Simulation summary

Task: estimate the r2SCAN+rVV10 result for an In3GaSb4(110) slab in P-43m, #215.
Answer: E_vac − E_F 4.05 eV

Task: estimate the r2SCAN meta-GGA result for Hf3O in R-3c, #167.
Answer: ΔH_f -1.49 eV/atom

Task: estimate the r2SCAN meta-GGA result for ZnAlSbTe in Pmm2.
Answer: calculated band-gap energy 1.06 eV

Q: What does r2SCAN+rVV10 give for the (311) surface of SbS2 in C2/m?
A: The surface energy γ is 0.36 J/m².

Q: What does Boltzmann equation in r2SCAN, with Ga's mass set to 27 give for GaAl4Sb5 in I-4, #82 (temperature: 300, mass of: Ga, mass: 27.0)?
A: The directionally averaged κ_L at room temperature from the r2SCAN phonon BTE with one element's mass altered is 50.95 W/(m·K), the maximum directional κ_L at room temperature from the r2SCAN phonon Boltzmann transport equation with one element's mass modified is 51.38 W/(m·K), the lowest directional κ_L at room temperature (r2SCAN, phonon BTE, mass of one element altered) is 50.08 W/(m·K), the ratio of maximum to minimum directional lattice thermal conductivity at room temperature from the Boltzmann transport equation with r2SCAN and an altered atomic mass for one element is 1.03, the orientationally averaged lattice thermal conductivity κ_l at room temperature with monoisotopic elements and mass substitution on one species (Peierls–Boltzmann equation, r2SCAN) is 52.98 W/(m·K) and the mean relative phonon linewidth at room temperature (BTE, r2SCAN, one element's mass changed) is 0.19 %.

Q: What does QSGW with the vertex give for GaSiS3 in P-31m, #162?
A: The E_g (QSGW with vertex corrections) is 2.63 eV and the smallest direct gap in vertex-corrected quasiparticle self-consistent GW is 3.20 eV.

Task: estimate the r2SCAN+rVV10 result for a Rb12Au6O(31-42) slab in R-3, #148 (remark: perhaps lowered by a distortion).
Answer: surface energy γ 0.21 J/m²

Q: What does r2SCAN meta-GGA give for KInTe2 in I4/mcm, #140?
A: The shear modulus of elasticity is 12 GPa and the modulus of elasticity is 29 GPa.

Task: estimate the r2SCAN+rVV10 result for Sr4LaTe5 in I4/m, #87.
Answer: ΔH_f -1.97 eV/atom

In the lab, Co (P63/mmc) shows a plasma energy of 3.97 eV (Drude fit by eye to infrared optical constants).
Task: estimate the r2SCAN, from the Fermi surface result for face-centered cubic Co.
Answer: average Drude plasma frequency 7.99 eV

Q: What does r2SCAN meta-GGA give for Ho4GaGe3 in Pmm2?
A: The electron–phonon coupling constant times mean square phonon energy (r2SCAN, including any spin–orbit correction) is 84 meV² and the r2SCAN logarithmically averaged phonon energy ħω_log, with the spin-orbit coupling correction if any is 14.1 meV.

Experiment gives LiTaO3 (R3c) a formation enthalpy of -1416 kJ/mol (rhombohedral, powder, 298 K, oxide melt solution calorimetry with thermochemical cycle).
Q: What does r2SCAN+D4 give for ferroelectric LiTaO3?
A: The ΔH_f is -2.99 eV/atom.

Q: What does HSE06, on the structure from r2SCAN+U give for CaLaFeSbO6 in P2_1, #4?
A: The optical dielectric constant is 4.02.

Task: estimate the Boltzmann equation in r2SCAN+rVV10 result for TeSe2 in P-3m1, #164.
Answer: mean ratio of phonon line width to phonon frequency at room temperature (DFT-BTE, r2SCAN) 8.32 %

Q: What does rev-vdW-DF2 give for Ho2CF2 in P-3m1, #164?
A: The ρ is 8.77 g/cm3 and the energy above the lowest-energy combination of other phases is -91 meV atom⁻¹.

When Cd0.5Zn0.5Te (alloy, F-43m) is measured, the thermal conductivity is 2.473 W/(m K) (295 K, photopyroelectric diffusivity and effusivity).
Q: What does Boltzmann equation in r2SCAN give for CdZnTe2 in I-42d, #122?
A: The fractional contribution of intermode tunnelling to κ_ph at room temperature from the phonon Boltzmann equation in r2SCAN is 1.98 %, the κ_L,max/κ_L,min at room temperature (r2SCAN, BTE) is 1.08, the smallest principal value of the lattice thermal conductivity tensor at room temperature from the Boltzmann transport equation with r²SCAN is 5.20 W/(m·K), the mean ratio of phonon line width to phonon frequency at room temperature (DFT-BTE, r2SCAN) is 1.35 % and the mean phonon thermal conductivity at room temperature calculated with the r2SCAN functional is 5.48 W/(m·K).

In experiments on As4S4 (P21/c), the bulk modulus is 10.5 GPa (single crystal, hydrostatic single-crystal X-ray diffraction to 5.4 GPa).
Q: What does r2SCAN+rVV10 give for realgar (As4S4)?
A: The compression modulus is 13 GPa.

Q: What does HSE06 hybrid DFT give for Sr2GeO4 in P21/c?
A: The calculated minimum direct energy gap is 5.49 eV.

Q: What does r2SCAN meta-GGA give for Cu2InBSe4 in I-4?
A: The ρ is 5.73 g/cm3, the energy above the lowest-energy combination of other phases is 51 meV atom⁻¹ and the atomisation energy per atom is 3.66 eV/atom.

Task: estimate the MPB, on r2SCAN+rVV10 with the gap of HSE06 result for Ca4TeS3 in R3m.
Answer: minimum center-to-center spacing of two waveguides at a wavelength of 633 nm 1073 nm

Task: estimate the r2SCAN meta-GGA result for NaTi8O13 in R-3.
Answer: maximum local moment m_max 0.14 μB, magnetisation μ_0M 0.05 T and spin polarization ratio at the Fermi energy (absolute value) 69 %

Task: estimate the r2SCAN meta-GGA result for A15 Nb3Al in Pm-3n, #223.
Answer: net magnetic moment μ 0.00 μ_B/atom

Q: What does r2SCANh give for CdInAsS in Pca2_1, #29 (remark: without LO-TO splitting)?
A: The maximum zone-center phonon frequency (no LO-TO splitting) is 282 cm^-1.

Q: What does BSE on r2SCAN give for Tb2(CN2)3 in C2/m, #12?
A: The linear dichroism at the N 1s absorption edge is 4.52 Mb and the energy of the first N K-edge peak below the conduction band minimum (BSE) is 0.8 eV.

Task: estimate the Boltzmann equation in the hybrid HSE06 result for MgZn2Te3 in Imm2 (temperature: 300).
Answer: average κ_L at room temperature (HSE06, BTE) 13.50 W/(m·K), HSE06 Boltzmann-transport lattice thermal conductivity κ_l along the poorest-conducting direction at room temperature 13.06 W/(m·K), κ_L,max/κ_L,min at room temperature (HSE06, BTE) 1.09, mean frequency-normalised phonon linewidth at room temperature from HSE06 Boltzmann transport 1.01 % and coherence fraction κ_C/κ_L at room temperature (HSE06, BTE) 0.62 %

Q: What does the Boltzmann equation for a metal (r2SCAN, scaled by Ziman's formula, with PBEsol's spin-orbit correction) give for Ti3Ta2C4 in P-3m1, #164 (spin-orbit: if heavy)?
A: The r2SCAN Ziman electron-phonon resistivity at 77 K, SOC-corrected where applicable is 1.46 μΩ·cm.

Task: estimate the r2SCAN, from the Fermi surface result for CaPdCd2 in Pnma, #62.
Answer: average Drude plasma frequency 4.18 eV

Q: What does phonons alone in r2SCAN, at 300 K give for ScO in Pmmn, #59?
A: The electron MFP at room temperature (r²SCAN, incl. SOC correction if any) is 8.7 nm and the r2SCAN electron-phonon resistivity at room temperature, SOC-corrected where applicable is 41.00 μΩ·cm.

Q: What does r2SCAN meta-GGA give for CaMg3O4 in Pm-3m, #221?
A: The shear modulus of elasticity is 111 GPa and the modulus of elasticity is 267 GPa.

Q: What does r2SCAN+rVV10 give for Ca3Au2Bi in P-3m1, #164?
A: The shear modulus of elasticity is 21 GPa and the modulus of elasticity is 54 GPa.

Task: estimate the r2SCAN meta-GGA result for Ni3PtSi4 in P2_1/m, #11.
Answer: ΔH_f -0.53 eV/atom

Q: What does r2SCAN meta-GGA give for a La3ZrPd12(113) slab in P4/mmm, #123?
A: The surface energy γ is 1.41 J/m².